DFT results

Calculations on LiPdGa₂ (Fm3̄m, #225) with PET-OMAD-S (machine-learned potential) yield a volume of 14 Å³ per atom. Experimentally, it has a volume of 13.87 Å³/atom (diffraction). With PBE, we obtain for ordered W₀.₂₅Mo₀.₇₅ (P4/mmm, #123) a volume of 16 Å³ per atom. With PBEsol, we obtain for beta-MgPd₃ (Pm3̄m, #221) a volume of 15 Å³ per atom. With PBEsol, we obtain for HfWMoC₂ (R3m, #160) a volume of 12 Å³ per atom. With LDA, we obtain for LaAuGe (P6₃mc, #186) (+1.5% equibiaxial strain in (0001)) a volume of 23 Å³ per atom. Experiment gives unstrained LaAuGe (P63mc) a volume of 23.45 Å³/atom (diffraction). With SevenNet-l3i5 (machine-learned potential), we obtain for Ta3AlC (Pm-3m) a volume of 15 Å³ per atom. With vdW-DF-cx, we obtain for YPd₂Si₂ (I4/mmm, #139) a volume of 17 Å³ per atom. Calculations on TaVC₂ (P6̄m2, #187) with PBE yield a volume of 12 Å³ per atom. Calculations on TiCuAl (P3m1, #156) with LDA yield a volume of 14 Å³ per atom. Calculations on TiAgAl₂ (P3m1, #156) with PET-MAD-S 1.6 (machine-learned potential) yield a volume of 17 Å³ per atom. With LDA, we obtain for CoIr₂Al₃ (P3̄m1, #164) a volume of 12 Å³ per atom. Calculations on wurtzite InN (P63mc) (-1.6% biaxial strain in the (0001) plane) with PBEsol yield a volume of 15 Å³ per atom. In experiments on unstrained InN (P63mc), the volume is 15.39 Å³/atom (diffraction). With LDA, we obtain for Cu₃Sb (Fm3̄m, #225) a volume of 14 Å³ per atom. Calculations on 3R-CaSi₂ with AM05 yield a volume of 22 Å³ per atom. In experiments on CaSi2 (P-3m1), the volume is 22.25 Å³/atom (diffraction). Calculations on ordered Cs₀.₇₅Rb₀.₂₅F (Pm3̄m, #221) with PBE yield a volume of 28 Å³ per atom. Calculations on WMoN2 (P-6m2) with PBE yield a volume of 10 Å³ per atom. With SevenNet-l3i5 (machine-learned potential), we obtain for InAlN2 (P3m1) (+1.6% biaxial strain in the (0001) plane) a volume of 14 Å³ per atom. Calculations on Li₃Au (Fm3̄m, #225) (ε_[001] = +3%, uniaxial) with LDA yield a volume of 14 Å³ per atom. In the lab, unstrained Li3Au (Fm-3m) shows a volume of 15.64 Å³/atom (diffraction). Calculations on α-cristobalite SiO₂ with Vashishta (force field) yield a volume of 14 Å³ per atom. Measurements on SiO2 (P41212) find a volume of 14.36 Å³/atom (301 K, diffraction). With PET-OMAD-S (machine-learned potential), we obtain for ordered CdS₀.₅Se₀.₅ (P3m1, #156) a volume of 26 Å³ per atom. With PET-MAD-S 1.6+D3(BJ) (machine-learned potential), we obtain for alpha-AlF₃ (under 10 GPa pressure) a volume of 9 Å³ per atom. When AlF3 (R-3c) at ambient pressure is measured, the volume is 10.92 Å³/atom (diffraction). With WC, we obtain for ZB InP (under 2 GPa pressure) a volume of 25 Å³ per atom. As measured, InP (F-43m) at ambient pressure has a volume of 25.41 Å³/atom (diffraction). With PBE, we obtain for HfTaC2 (P-3m1) a volume of 12 Å³ per atom. With PBEsol+D3(BJ), we obtain for Al2PSb (P-4m2) a volume of 24 Å³ per atom. Calculations on half-Heusler TiCoSb (F-43m) (+1.2% biaxial strain in the (001) plane) with PET-OMAD-S (machine-learned potential) yield a volume of 17 Å³ per atom. Calculations on B1 MgSe with PET-OMAD-S (machine-learned potential) yield a volume of 20 Å³ per atom. Calculations on rutile-type RhO₂ (-3% equibiaxial strain in (110)) with r2SCAN yield a volume of 10 Å³ per atom. Calculations on RbAg3Cl4 (Pm-3m) with PET-OMAD-S (machine-learned potential) yield a volume of 23 Å³ per atom. With PBEsol, we obtain for AlP (I4̄m2, #119) a volume of 20 Å³ per atom. With PBEsol, we obtain for fcc Tc a volume of 14 Å³ per atom. Experiment gives Tc (P63/mmc) a volume of 14.30 Å³/atom (diffraction). With RPBE, we obtain for IrO2 (P42/mnm) (at 4.5 GPa) a volume of 11 Å³ per atom. In the lab, IrO2 (P42/mnm) at ambient pressure shows a volume of 10.68 Å³/atom (diffraction). Calculations on CdAg (Pm3̄m, #221) with PBE yield a volume of 19 Å³ per atom. In the lab, CdAg (Pm-3m) shows a volume of 18.46 Å³/atom (diffraction).